Q: What does r²SCAN give for MoSnO4 in P213, #198 (+1.5% (001) biaxial strain) (remark: without LO-TO splitting)?
A: The top zone-centre optical mode is 934 cm-1.
In experiments on MoSnO4 (P213), the highest zone-centre phonon is 911 cm⁻¹ (nanostructure, Raman).